Simulation summary

At the r2SCAN+rVV10 level, Cd<sub>3</sub>P<sub>2</sub> (Pn-3m) shows a volume per atom of 23.4 Å³ per atom. When it is measured, the volume is 22.25 Å³/atom (diffraction).
At the r2SCAN+rVV10 level, beta-FeSe (P4/nmm) shows a formation energy per atom of -0.38 eV/atom. Measurements on FeSe (P4/nmm) find a formation enthalpy of -69 kJ/mol (298 K).
At the DFT (r2SCAN) level, Re2P (Pnma) (no spin) shows a mass per unit volume of 16.37 g cm⁻³, an energy of cohesion of 6.46 eV/atom and a total density of states (TDOS) at E<sub>F</sub> of 0.42 per eV per atom. Experimentally, Re2P (Pnma) has a density of 16.4 g/cm³ (X-ray).
At the r2SCAN+rVV10 level, Mg<sub>2</sub>Te (I-4m2) shows a volume per atom of 40.3 Å³ per atom.
According to DFT (r2SCAN), NaGeP (P213) has a net spin moment of 0.00 μB/atom.
According to r2SCAN+rVV10, RbTlTe (P2<sub>1</sub>/m) has a bulk modulus of 18 GPa.
At the DFT-PBE level, CaIBr (R-3) shows a net spin moment of 0.00 μB/atom.
At the r2SCAN+U level, Na2NiSn2O6 (C2/m) shows a volume per atom of 12.6 Å³ per atom.
According to DFT-PBEsol, NiNbS<sub>2</sub> (P6<sub>3</sub>mc) (remark: metallic, and in good metals electrons carry most of the heat) has a Debye velocity v<sub>D</sub> of 4.00 km/s, a fastest elastic wave speed in any crystal direction of 8.22 km/s, a speed of the slowest acoustic mode in its slowest direction of 3.38 km/s, a characteristic acoustic impedance of the polycrystalline material of 38.9 MRayl and a Cahill's glass limit of the phonon thermal conductivity at 300 K of 1.06 W m⁻¹ K⁻¹.
At the DFT (r2SCAN) level, NiAuSb<sub>2</sub> (P-3m1) shows a volume per atom of 20.4 Å³ per atom.
According to HSE06+D3, YOF (R-3m) (no spin) has a calculated band gap E<sub>g</sub> of 6.67 eV.
At the DFT (r2SCAN) level, AgMgAlF<sub>6</sub> (Pmc2<sub>1</sub>) shows a mass per unit volume of 4.23 g cm⁻³ and an energy of cohesion of 4.73 eV/atom.
According to DFT (r2SCAN), La2ScMoO6 (P21/c) has a mass per unit volume of 6.42 g cm⁻³ and an energy of cohesion of 6.77 eV/atom.
At the DFT (r2SCAN) level, Hf<sub>4</sub>Ta<sub>5</sub>C<sub>5</sub>N<sub>4</sub> (I4/mmm) shows a shear modulus μ of 198 GPa and an elastic modulus (E) of 488 GPa.
According to DFT-PBE, TbB<sub>3</sub>O<sub>6</sub> (Ibam) (remark: 4f levels left out) has a calculated band gap E<sub>g</sub> of 4.99 eV.
According to DFT-PBE, GdMgCu<sub>2</sub> (Fm-3m) has a shear modulus μ of 15 GPa and an elastic modulus (E) of 42 GPa.
According to DFT (r2SCAN), ordered Ba<sub>0.5</sub>Sr<sub>0.5</sub>MnP<sub>2</sub> (Amm2) has a volume per atom of 22.9 Å³ per atom.
At the DFT (r2SCAN) level, Pd<sub>3</sub>Ge (I4/mcm) shows a net spin moment of 0.00 μB/atom.
According to r2SCAN+rVV10, CsBaBi (Pnma) has a formation energy per atom of -0.93 eV/atom.
At the r2SCAN+U level, Ni4TeO8 (P-1) shows a mass per unit volume of 5.60 g cm⁻³ and a decomposition energy (negative if stable) of 96 meV per atom.
According to derived from the RPA on formation and cohesion (on PBEsol's orbitals), YNiAl<sub>2</sub> (Cmcm) has a mass-specific heat of formation −ΔH<sub>f</sub>/m from the RPA of 1.276 kJ/g.
At the DFT (r2SCAN) level, LiErO<sub>2</sub> (I4/mcm) shows a mass per unit volume of 8.56 g cm⁻³ and a decomposition energy (negative if stable) of 467 meV per atom.
According to r2SCAN+D4, P<sub>3</sub>BrCl<sub>14</sub> (I4/m) has a mass per unit volume of 2.40 g cm⁻³ and a decomposition energy (negative if stable) of -8 meV per atom.
At the DFT (r2SCAN) level, Ti4PtBi2 (I4/mcm) shows a max. atomic moment of 0.78 Bohr magnetons, a magnetization of 0.32 T, an absolute spin polarisation at the Fermi level of 98 % and a ferromagnetic stabilization energy relative to the lowest competing magnetic order of 16 meV per magnetic atom.
At the G₀W₀@r2SCAN level, Lu<sub>2</sub>Be<sub>2</sub>SiO<sub>7</sub> (P-42<sub>1</sub>m) shows a minimum direct band gap E<sub>g</sub> (G0W0 on r2SCAN) of 7.80 eV and an E<sub>g</sub>,dir − E<sub>g</sub> (G0W0 on r2SCAN) of 0.04 eV.
At the hybrid DFT (HSE06) level, Ga(IO<sub>3</sub>)<sub>3</sub> (P6<sub>3</sub>) shows a calculated band gap E<sub>g</sub> of 4.68 eV. When it is measured, the band gap is 3.94 eV (powder, optical measurement).
According to r2SCAN+rVV10, MnO (I-4m2) has a calculated band gap E<sub>g</sub> of 0.55 eV. When MnO (Fm-3m) is measured, the band gap is 3.7 eV.
According to DFT-PBE, CeOs<sub>2</sub>Si<sub>2</sub> (I4/mmm) has a shear modulus μ of 83 GPa and an elastic modulus (E) of 213 GPa.
According to DFT (r2SCAN), K2AgCuO4 (Amm2) has a net spin moment of 0.00 μB/atom.
According to r2SCAN+rVV10, Tl4GeTe4 (P-421c) (no spin) has a volume per atom of 36.9 Å³ per atom.
At the r2SCAN+U level, Y2FeMoO7 (Imma) shows a volume per atom of 12.0 Å³ per atom.
According to r2SCAN+rVV10, K<sub>2</sub>AlF<sub>5</sub> (P4/mmm) has a shear modulus μ of 20 GPa and an elastic modulus (E) of 50 GPa.